CsInP₂ (No. 113)
functional: r²SCAN+rVV10
formation energy: -0.49 eV per atom

B₄HfTi (No. 191)
functional: r2SCAN
volume: 9.2 Å³ per atom

AsRb₃ (No. 194)
functional: HSE06
theoretical band gap: 0.39 eV

Cu₃NbS₄ (No. 121)
functional: r²SCAN+rVV10
volume: 19.0 Å³ per atom
experimental value: Cu3NbS4 (P-43m): volume 20.80 Å³/atom (294 K, diffraction)

RaCdSiTe4 (I-4)
functional: HSE06+D3
net magnetic moment: 0.00 μB per atom

BaFeON (Cmcm)
functional: r²SCAN+rVV10
lead of parallel spins over the best other order: -703 meV per magnetic atom

F₂HgTl (No. 139)
functional: r²SCAN, from the elastic constants
longitudinal sound speed of a polycrystal: 1.96 km/s
shear sound speed of a polycrystal: 1.09 km/s
Debye temperature from the elastic constants: 132 K

Ag5SbTe4 (Cmc21)
functional: PBE
volume: 28.3 Å³ per atom

LiNaO (No. 62)
functional: r2SCAN
volume: 9.7 Å³ per atom

AlNa₃Ni₂O₆ (No. 12)
functional: r²SCAN+U
largest atomic moment: 1.01 μB
magnetisation: 0.00 T
lead of parallel spins over the best other order: -5 meV per magnetic atom

KMn₃O₆ (No. 40)
functional: r2SCAN
largest atomic moment: 3.17 μB
magnetisation: 0.00 T
lead of parallel spins over the best other order: -44 meV per magnetic atom

Na₂OP₂V₂ (No. 139)
functional: r²SCAN+rVV10
formation energy: -1.17 eV per atom

TiCoB (Pnma)
functional: r2SCAN
volume: 10.2 Å³ per atom

AlCeIr (No. 62)
functional: r2SCAN
density: 10.09 g/cm³
energy above competing phases: 5 meV/atom
cohesive energy: 5.83 eV/atom
states at Fermi level: 1.09 per eV per atom

Na3SbS4 (P42/nmc)
functional: r2SCAN
density: 2.33 g/cm³
cohesive energy: 3.00 eV/atom

Cs2NaLuF6 (Fm-3m)
functional: r²SCAN+rVV10
density: 5.46 g/cm³
energy above competing phases: -35 meV/atom
cohesive energy: 4.90 eV/atom

Al₃LiSb₂Te₂ (No. 115)
functional: HSE06
theoretical least direct gap: 2.04 eV

EuSe₆Ta₃ (No. 182)
functional: r2SCAN
theoretical band gap: 0.00 eV

K2Cu2ThS4 (C2/m)
functional: HSE06
theoretical least direct gap: 1.95 eV
experimental value: optical gap 2.17 eV (at an unstated temperature, by optical spectroscopy)

Na6FeCl8 (Fm-3m)
functional: r²SCAN+rVV10
largest atomic moment: 3.56 μB
magnetisation: 0.00 T
lead of parallel spins over the best other order: -1 meV per magnetic atom

K₄MgSn₂Zn (No. 12)
functional: HSE06, on r²SCAN's cells
HSE06 gap's slope with pressure: -8.1 meV per GPa

As₂O₃ (No. 43), gap: HSE06, wavelength: 589, thickness: 500
functional: r²SCAN+rVV10 with independent particles and HSE06's gap, where absorption reaches 1 per μm
photon energy at which absorption reaches 1 per μm: 4.65 eV

B₂BeO₄ (No. 122)
functional: r2SCAN
theoretical band gap: 8.41 eV

As₂Mn₂Zn (No. 8)
functional: r²SCAN+rVV10
volume: 18.7 Å³ per atom
experimental value: As2Mn2Zn (P-3m1): volume 19.13 Å³/atom (diffraction)

AsAuLi₂ (No. 15)
functional: HSEsol
theoretical band gap: 0.59 eV

LiLu₂O₆Ta (No. 146)
functional: r²SCANh
theoretical band gap: 5.61 eV

CuMnO₆Te (No. 5)
functional: r²SCAN+U
formation energy: -1.28 eV per atom

Ge₃Nb₃W₂ (No. 12)
functional: r2SCAN
density: 11.22 g/cm³
energy above competing phases: 53 meV/atom
cohesive energy: 6.15 eV/atom
states at Fermi level: 0.54 per eV per atom

AcFe₂P₂ (No. 139)
functional: r²SCAN+rVV10
largest atomic moment: 2.37 μB
magnetisation: 0.00 T
size of the spin polarisation at Fermi level: 0.0 %
lead of parallel spins over the best other order: -156 meV per magnetic atom

AuCsF₄ (No. 71)
functional: G0W0 with spin-orbit coupling
theoretical band gap: 6.48 eV

MnUO4 (Imma)
functional: r²SCAN+U
density: 7.59 g/cm³
energy above competing phases: -22 meV/atom
experimental value: density 7.38 g/cm³ (directly measured, about 2% below X-ray density)

Br₄SeTl₂ (No. 139)
functional: HSE06, on r²SCAN+rVV10's cells
change in the HSE06 band gap for 1% of stretch in the plane: 48 meV